Computed values

## normal spinel magnesium aluminate
r2SCAN results
total (electronic + ionic) dielectric constant: 7.8
measured: static permittivity = 8.5 (ceramic, microwave frequency)

## nickel orthoborate kotoite
HSEsol results
total (electronic + ionic) dielectric constant: 7.2

## SrGeO3 (space group Pm-3m)
PBEsol results
total (electronic + ionic) dielectric constant: 23.3
measured: static permittivity = 100 (perovskite, approximate, powder compact, capacitance at 100 kHz, decompressed high-pressure phase, far-IR reflectivity and capacitance)

## corundum-type Co4Nb2O9
r2SCAN+rVV10, with PBEsol+U's ε∞ results
total (electronic + ionic) dielectric constant: 21.6
measured: static permittivity = 16.4 (ordered corundum-type, ceramic, at microwave frequencies)

## BaGd2CuO5 (Gd211) (space group No. 62)
revPBE+D3 results
total (electronic + ionic) dielectric constant: 23.1
measured: static permittivity = 16 (at 11.05 GHz)

## KIO4 (space group I41/a)
BLYP results
total (electronic + ionic) dielectric constant: 6.7
measured: static permittivity = 5.09 (scheelite structure, polycrystal, 298 K)

## Ba2TbNbO6 (space group I4/m)
PBEsol results
total (electronic + ionic) dielectric constant: 47.1
measured: Ba(Tb0.5Nb0.5)O3 (alloy, complex perovskite): static permittivity = 39 (at microwave frequency)

## calciotantite (CaTa4O11)
BLYP results
total (electronic + ionic) dielectric constant: 51.3
measured: static permittivity = 52.3 (along c, LCR meter)

## tetragonal barium peroxide (space group No. 139)
LDA results
total (electronic + ionic) dielectric constant: 14.2
measured: static permittivity = 10.7 (C11, at 2 MHz)

## orthorhombic lanthanum gallate
r2SCAN0 results
total (electronic + ionic) dielectric constant: 24.9
measured: static permittivity = 25 (perovskite, 298 K)

## rhombohedral B4C (space group R-3m)
r2SCAN results
total (electronic + ionic) dielectric constant: 8.7
measured: static permittivity = 10 (rhombohedral)

## CoBr2 (space group P-3m1)
B3LYP results
remark: it relaxed far from the starting structure
total (electronic + ionic) dielectric constant: 4.7